DFT results

monoclinic Tl₅SbSe₆ in C2/m, No. 12, 121Sb Mössbauer spectrum | r2SCAN+rVV10 | Sb Mössbauer shift δ (w.r.t. InSb): -7.37 mm/s | nuclear quadrupole coupling constant of antimony: -0.67 mm/s | zz component of the Sb electric-field-gradient tensor in its principal axis system: 1.53 ×10²¹ V/m² | asymmetry parameter η of the Sb EFG tensor: 0.03
triclinic C₁₁H₂₃Cl₂NSi₂Ti in P1̄, No. 2 | r2SCAN+rVV10 | electron effective mass for density of states calculations: 19 m_0 | effective density of states in the conduction band at 300 K: 2e+21 cm⁻³ | energy separation between the two lowest conduction bands: 0.00 eV | effective mass of a hole (m*_h): 41 m_0 | density-of-states mass m_d* for holes: 12 m_0 | effective density of states at the valence band edge at 300 K: 1.1e+21 cm⁻³
orthorhombic Mg₃CuO₄ in Cmmm, No. 65 | r2SCAN+U | ΔE_f: -2.4 eV atom⁻¹
3R-GaSe | DFT-HSE06 | calculated E_g^dir: 1.85 eV | calculated fundamental gap including spin–orbit effects: 1.83 eV; vs experiment: band gap 2.1 eV (Photoluminescence)
tetragonal Al₂AuAgLa in I4̄m2, No. 119 | DFT-r2SCAN | imaginary dielectric function ε_2 (interband only) at 3 eV: 5.4 | imaginary dielectric function ε_2 (interband only) at 5 eV: 8.4
tetragonal Pt₂PdFe in P4/mmm, No. 123 | DFT-r2SCAN | magnitude of the Fe spin magnetic moment with spin-orbit coupling: 3.34 Bohr magnetons | magnitude of the Pd spin magnetic moment with spin-orbit coupling: 0.19 Bohr magnetons | magnitude of the Pt spin magnetic moment with spin-orbit coupling: 0.34 Bohr magnetons | total spin magnetic moment with spin-orbit coupling: 4.08 μB per formula unit
Sc2Pd3Zn4 in C2/m | DFT-r2SCAN (remark: metallic, and in good metals electrons carry most of the heat) | ratio of bulk to shear moduli (K/G): 2.94 | longitudinal sound velocity: 4.68 km s⁻¹ | transverse sound velocity: 2.26 km s⁻¹ | average sound speed v_avg: 2.54 km s⁻¹ | Θ_D: 303 K | minimum lattice contribution to the thermal conductivity: 0.82 W/m·K
orthorhombic Pd₂Ge₃ in Pnma, No. 62 | DFT-r2SCAN | NN Pd–Ge separation: 2.51 Å | shortest Ge–Ge bond length: 2.52 Å
rhombohedral MoHf₄C₃N₂ in R3̄m, No. 166 | DFT-r2SCAN | absolute value of eQV_zz/h at the nitrogen nucleus: 0.248 MHz | highest zero-field quadrupole resonance frequency of the N nuclei: 0.186 MHz
hexagonal Al₃Zr₂Hf₂ in P6/mmm, No. 191 | DFT-r2SCAN | ΔE_f: -0.5 eV atom⁻¹
hexagonal Sc₅Ge₃C in P6₃/mcm, No. 193 | DFT-r2SCAN | ΔE_f: -0.9 eV atom⁻¹
triclinic Ca₂B₂O₅ in P1̄, No. 2 | DFT-r2SCAN | electron effective mass: 0.55 m_0
monoclinic RhCrBr₆ in C2, No. 5 | r2SCAN+U+rVV10 | electron effective mass m_e* at 9° to [101]: 1.1 m_0 | m_e* along b: 3.2 m_0 | electron effective mass m_e* at 10° to [101̄]: 4.9 m_0
triclinic VPb₂CsI₈ in P1̄, No. 2 | r2SCAN+U+rVV10 | mean Bader atomic volume of cesium: 40.9 Å³ | mean Bader atomic volume of lead: 27.8 Å³ | mean Bader atomic volume of vanadium: 11.6 Å³ | mean Bader atomic volume of iodine: 48.3 Å³
NaAgZn2F6 in C2/c | DFT-r2SCAN | cell volume per atom: 13 Å3/atom
hexagonal In₂EuP₂ in P6₃/mmc, No. 194 | r2SCAN+rVV10 | compression modulus: 61 GPa
hexagonal Sn₃Sc₅Si in P6₃/mcm, No. 193 | DFT-r2SCAN | 11 component of the elastic stiffness tensor in Voigt notation: 157 GPa | 12 component of the elastic stiffness tensor in Voigt notation: 45.8 GPa | 13 component of the elastic stiffness tensor in Voigt notation: 38.7 GPa | 33 component of the elastic stiffness tensor in Voigt notation: 131 GPa | 44 component of the elastic stiffness tensor in Voigt notation: 55.9 GPa
trigonal Bi₂Mg₂Eu in P3̄m1, No. 164 | r2SCAN+rVV10 | mean Bader charge on europium atoms: 1.32 e | mean Bader charge on magnesium atoms: 1.52 e | mean Bader charge on bismuth atoms: -2.18 e
orthorhombic InEuCl₃ in Cmcm, No. 63 | r2SCAN+rVV10 | saturation magnetic polarisation J_s: 0.55 T
ScMnAl5 in P4/mmm | DFT-r2SCAN | dip position in the reflection spectrum: 560 nm | reflectance at the dip: 52 %
cubic Pb₃U in Pm3̄m, No. 221 | DFT-r2SCAN | zz component of the Pb electric-field-gradient tensor in its principal axis system: 42.4 ×10²¹ V/m² | asymmetry parameter η of the Pb EFG tensor: 0.00
monoclinic Al₂W₃GeSi₃ in C2, No. 5 | DFT-r2SCAN | Drude plasma frequency: 2.83 eV | RMS Fermi velocity: 3.27 ×10⁵ m/s | product of electrical resistivity ρ and carrier mean free path λ: 22.9 ×10⁻¹⁶ Ω m² | min. plasma freq.: 2.30 eV | maximum plasma frequency: 3.65 eV | resistivity × MFP along the best axis: 15.9 ×10⁻¹⁶ Ω m²
K2PdCl4 in P4/mmm | r2SCAN+rVV10 shifted to the HSE06 gap | direct absorption edge (α = 1 μm⁻¹): 4.58 eV | calculated absorption onset relative to the band gap: 1.49 eV | direct absorption edge (α = 10 μm⁻¹): 4.71 eV | linear absorption coefficient (direct transitions, 589 nm): 0.00 per μm | limiting efficiency of a 0.5-micrometre-thick solar cell based on the direct absorption spectrum: 0.2 %
orthorhombic IrNiZr₂ in Amm2, No. 38 | DFT-r2SCAN | spectral width of the indefinite-permittivity range: 0.00 eV | avg. Im ε_inter for λ from 800 to 2500 nm: 42
Ba2SrUO6 in Fm-3m | DFT-r2SCAN | ΔE_f: -3.3 eV atom⁻¹; vs experiment: Ba2SrUO6 (perovskite type): formation enthalpy -3257.3 kJ/mol (298.15 K, solution calorimetry)
monoclinic GdTlSiS₄ in P2₁, No. 4 | DFT-HSE06 | calculated electronic band gap: 3.5 eV
tetragonal In₄Ag₃PtBa₂ in P4̄m2, No. 115 | DFT-r2SCAN | ΔE_f: -0.5 eV atom⁻¹
CeAu2ZnGe in I4mm | DFT-r2SCAN | magnitude of the Ce spin magnetic moment with spin-orbit coupling: 1.00 Bohr magnetons
trigonal Cu₂IrHf₃ in P3̄m1, No. 164 | DFT-r2SCAN | NN Hf–Cu separation: 2.72 Å | NN Hf–Ir separation: 2.80 Å
rutile ZnF₂ in P4₂/mnm, No. 136 | DFT-r2SCAN | NN Zn–F separation: 2.02 Å
monoclinic Al₆Ag₂Sr₇F₃₄ in C2/m, No. 12 | r2SCAN shifted to the HSE06 gap | long-wavelength limit of the optical refractive index n_∞: 1.46 | high-frequency dielectric constant: 2.13 | refractive index at 589 nm: 1.47 | double refraction at long wavelengths: 0.003 | birefringence value (Δn) at λ = 589 nm: 0.003 | Abbe value: 110
monoclinic La₂Cl₅ in P2₁/m, No. 11 | r2SCAN+rVV10 | shear modulus of elasticity: 16.9 GPa | Young's modulus: 43.4 GPa | transverse contraction ratio: 0.29 | ρ: 3.90 g/cm3 | modulus of hydrostatic compression: 33.2 GPa | universal anisotropy index (5G_V/G_R + K_V/K_R − 6): 0.66